DFT results

crystal & symmetry & case & expt. & functional & remark & result \\
\hline
Cs$_2$La$_2$SSe$_3$ & P3m1, #156 & - & - & PBEsol & - & electron band mass 0.59 mₑ \\
Al$_5$As$_2$Ga$_2$Sb$_5$ & R3m, #160 & - & - & r2SCAN & without LO-TO splitting & maximum zone-center phonon frequency (no LO-TO splitting) 361 cm^-1 \\
HgMg$_4$Te$_6$Zn & P3m1, #156 & lattice parameters set to Cd$_4$HgZnTe$_6$ values & - & PBEsol & - & computed electronic band gap 0.66 eV \\
C$_3$Ge$_2$Si$_4$Sn$_3$ & Cm, #8 & - & - & HSE03 & - & volume per atom 18.4 Å3/atom \\
Cd$_2$HgTe$_4$Zn & P3m1, #156 & - & - & LDA & doubtful: the gap is so narrow that the bands may be inverted & electron band mass 0.03 mₑ \\
Cs2K2OI2 & I4/mmm & - & - & r2SCAN & - & E$_{form}$ -1.61 eV/atom \\
COZr$_2$ & R$\bar{3}$m, #166 & under 4 GPa pressure & - & LDA & - & average DOS within approximately ±0.2 eV of the Fermi level 0.289 states/eV per atom; average Fermi velocity 7.009 10⁵ m/s \\
F$_3$MoO$_3$Rb$_3$ & R3, #146 & - & - & PBEsol & - & computed electronic band gap 4.02 eV \\
GaNaS$_2$ & I$\bar{4}$2d, #122 & - & - & PBEsol & - & elastic Debye temperature θ$_D$ 234.8 K \\
Be$_2$BiLi$_2$P & P4mm, #99 & - & - & PET-OMAD-S (machine-learned potential) & - & B$_0$ 49 GPa \\
As$_3$BiCd$_4$K$_2$Na$_2$ & I4mm, #107 & - & - & PBEsol & - & shear sound speed (polycrystalline) 1.621 km/s; elastic Debye temperature θ$_D$ 179.9 K \\
BrClH$_2$K$_4$ & P2/m, #10 & under 6 GPa pressure & - & MN15 & - & computed min. direct gap 6.518 eV \\
Al$_2$IrPt & Cmme, #67 & - & - & LDA (VWN) & - & average DOS within approximately ±0.2 eV of the Fermi level 0.456 states/eV per atom \\
VW$_3$ & Cmmm, #65 & - & - & PBEsol & - & volume per atom 15.0 Å3/atom \\
ordered Mg$_{0.25}$Cd$_{0.75}$S & R3m, #160 & - & - & r2SCAN+D3(BJ) & - & lowest zone-center optical phonon frequency (negative if imaginary) 33.50 cm^-1; mean clamped-ion dielectric constant 4.982; polarization-averaged long-wavelength refractive index 2.232 \\
Ag$_2$ScZn & Fm$\bar{3}$m, #225 & - & - & r2SCAN & - & average DOS within approximately ±0.2 eV of the Fermi level 0.578 states/eV per atom; average Fermi velocity 5.506 10⁵ m/s; ħω_p (directional average) 5.405 eV; directionally averaged resistivity–mean free path product 10.47 10⁻¹⁶ Ω m² \\
AgCsTe & P6$_3$/mmc, #194 & - & - & PBEsol & - & ρ$_{calc}$ 5.651 g/cm^3; mean nearest-neighbour (NN) spacing 3.133 Å; lattice constant a 4.773 Å; unit cell dimension c 10.97 Å; average Cs-site bond length (12 nearest neighbors) 3.888 Å \\
RhSiSr & P4/nmm, #129 & lattice parameters set to SrCoSi values & - & r2SCAN & - & mean nearest-neighbour (NN) spacing 2.612 Å; average Rh-site bond length (4 nearest neighbors) 2.334 Å \\
MgSe$_2$Te$_3$Zn$_4$ & R3m, #160 & -1% uniaxial deformation along [1$\bar{1}$00] & - & PBEsol & without LO-TO splitting & maximum zone-center phonon frequency (no LO-TO splitting) 303 cm^-1 \\
4Hb-tantalum(IV) sulfide & P6$_3$/mmc, #194 & +1% equibiaxial strain in (0001) & unstrained TaS2 (Fmm2): volume = 35.06 Å³/atom (diffraction) & HSE06+D3(BJ) & - & volume per atom 18.1 Å3/atom \\
HgMgS$_4$Zn$_2$ & R3m, #160 & under biaxial strain of +2.4% in the (0001) plane, other dimensions fixed & - & r2SCAN & - & strain energy per atom 11.24 meV per atom; direction-averaged in-plane stress σ$_{ip}$ (positive for tension) 3.266 GPa \\
silver lanthanum molybdate (LaAgMo$_2$O$_8$) & I$\bar{4}$, #82 & under 20 GPa pressure & - & PBEsol & - & lowest zone-center optical phonon frequency (negative if imaginary) 62.95 cm^-1; mean clamped-ion dielectric constant 6.580; polarization-averaged long-wavelength refractive index 2.565; birefringence Δn (n$_e$ − n$_o$) -0.097 \\
ordered In$_{0.5}$Al$_{0.5}$N & P3m1, #156 & -0.5% equibiaxial strain in (11$\bar{2}$0) & - & r2SCAN & - & lattice constant a 3.300 Å; unit cell dimension c 5.429 Å; ρ$_{calc}$ 5.484 g/cm^3; mean nearest-neighbour (NN) spacing 1.945 Å; d$_{min}$(In–first shell) 2.093 Å; maximum distance from In to its first-shell neighbors 2.177 Å \\
CdK$_2$Se$_4$Si & I$\bar{4}$2m, #121 & - & - & BEEF-vdW & - & elastic Debye temperature θ$_D$ 184.8 K \\